| Crystal | Symmetry | System | Method | Remark | Result | measured |
|---|---|---|---|---|---|---|
| Al3As2Sb | P3m1, #156 | - | LDA | - | hole effective mass (harmonic mean over directions) 0.266 m_e | - |
| In2GaAlN4 | Pm, #6 | - | r2SCAN | - | hole effective mass (harmonic mean over directions) 0.409 m_e | - |
| Cu2CdZnO4 | Pm | - | PBEsol | - | calculated bandgap 0.00 eV | - |
| ZnSO4 | F-43m | - | vdW-DF-cx | - | cell volume per atom 20.0 Å³ per atom | ZnSO4 (Pnma): volume = 11.48 Å³/atom (diffraction) |
| PbHgF3 | R3c | on the lattice of CaHgF3 | r2SCAN | - | N(E) within ~0.2 eV of EF 0.495 states/eV per atom | - |
| Janus SnSSe | P3m1 | - | PET-OMat-S+D3(BJ) (machine-learned potential) | - | cell volume per atom 24.3 Å³ per atom | - |
| InNa3O2 | Pmmm | - | PBE | - | calculated bandgap 0.00 eV | - |
| WMo3Te8 | Pmm2, #25 | -1.6% equibiaxial strain in (010) | rev-vdW-DF2 | - | longest Te–neighbour distance in the first coordination sphere 2.727 Å; ε⊥ (normal to the (010) plane) 0.840 % | - |
| diamond-cubic germanium | - | - | HSE06 | - | calculated lowest direct bandgap 0.319 eV | - |
| Si3C2 | Imm2, #44 | - | r2SCAN+rVV10 | - | N(E) within ~0.2 eV of EF 0.129 states/eV per atom | - |
| Nb3MoCN3 | Pmm2, #25 | - | r2SCAN | - | N(E) within ~0.2 eV of EF 0.431 states/eV per atom | - |
| hexagonal germanium(IV) oxide | - | - | rigid-ion Morse (force field) | - | elastic stiffness constant C44 19.76 GPa; ν (Hill average) -0.129; longitudinal wave velocity of the polycrystalline aggregate 3.322 km s⁻¹; aggregate shear-wave velocity VS 2.479 km s⁻¹; Debye temperature from elastic constants 310.9 K | C44 = 37 GPa (single crystal, Brillouin scattering), longitudinal speed of sound = 4.1 km/s (α-quartz, polycrystal), transverse speed of sound = 2.55 km/s (α-quartz, polycrystal); GeO2 (amorphous): Poisson's ratio = 0.21; GeO2 (rutile, P42/mnm): Debye temperature = 773.3 K (293 K, from elastic constants, Hill average of single-crystal elastic constants, ultrasonic pulse) |
| tritin tetranitride | P31c, #159 | - | PBE | doubtful: the gap is so narrow that the bands may be inverted | hole effective mass (harmonic mean over directions) 1.528 m_e | - |
| Li2TiWO6 | R3 | -1.5% uniaxial strain along [0001] | PET-OMAD-S (machine-learned potential) | - | cell volume per atom 9.9 Å³ per atom | - |
| CoWP | Pnma, #62 | sheared by +3.6% between the [010] and [001] axes | SCAN | - | N(E) within ~0.4 eV of EF 0.517 states/eV per atom | - |
| LaVSb3 | Pbcm, #57 | - | PBE | - | net spin moment 0.00 μB per atom | - |
| Bi2O2BrI | P4mm, #99 | - | MACE-MPA-0+D3(BJ) (machine-learned potential) | - | compression modulus 29 GPa | - |
| PdNi6Cu2Sn3 | P-3m1, #164 | at p = 6 GPa | WC | - | N(E) within ~0.4 eV of EF 0.538 states/eV per atom | - |
| orthorhombic calcium titanium trioxide | Pnma, #62 | uniaxial strain ∥ [001]: +1%, transverse dimensions constant | rigid-ion Morse (force field) | - | energy difference ΔE with respect to the unstrained lattice 1.084 meV/atom; uniaxial normal stress (compression negative) 3.088 GPa | - |
| Pb2SiGe3 | Cm, #8 | +2.4% strain applied along the [001] axis | PBEsol | - | N(E) within ~0.2 eV of EF 0.113 states/eV per atom; energy difference ΔE with respect to the unstrained lattice 2.388 meV/atom; uniaxial normal stress (compression negative) 1.209 GPa | - |
| Ta2WTiSi4 | Pmm2 | - | LAK | doubtful: it includes the strain energy of another functional's geometry | E_f -0.16 eV/atom | - |
| MgCdZnO3 | P3m1 | +3% uniaxial strain along [0001] | GW (G₀W₀@PBE) | - | calculated bandgap 1.05 eV | - |
| tetragonal barium dioxide | - | - | GW (G₀W₀@PBE) | - | calculated bandgap 3.92 eV | - |
| Al3GaN4 | P3m1, #156 | at p = 1.5 GPa | PBE | - | hole effective mass (harmonic mean over directions) 0.778 m_e | - |
| ZrPtS2Se2 | - | sheet, -0.75% biaxial strain in its plane | GLLB-SC | - | electron effective mass 0.40 m_e | - |
| BaSiN2 | P3m1, #156 | - | MACE-MPA-0+D3(BJ) (machine-learned potential) | - | lowest optical phonon frequency at Γ (imaginary shown as negative) 112.4 cm-1 | - |
| GeSi3O8 | Immm, #71 | - | PBE | - | electron effective mass 0.39 m_e | - |
| ZrTi3O8 | C2/m, #12 | -1% equibiaxial strain in (001) | LDA | - | energy difference ΔE with respect to the unstrained lattice 2.112 meV/atom; mean biaxial stress (tension positive) -3.119 GPa | - |
| ZnGeN2 | R3m | - | PET-OMat-S+D3(BJ) (machine-learned potential) | - | lowest optical phonon frequency at Γ (imaginary shown as negative) 120.5 cm-1 | - |
| WMoS4 | P-6m2, #187 | -1% equibiaxial strain in (0001) | GFN1-xTB (tight binding) | doubtful: it relaxed to a cell whose proportions differ from the given one's by over 8%; without LO-TO splitting | top zone-centre optical mode 451 cm-1 | - |
| Fe3Co4Ni2Si3 | P-3m1, #164 | +1% equibiaxial strain in (0001) | MACE-MPA-0 (machine-learned potential) | - | cell volume per atom 11.3 Å³ per atom | - |
| LiCu4PAs2 | P4/mmm | - | optB86b-vdW | - | N(E) within ~0.2 eV of EF 0.508 states/eV per atom | - |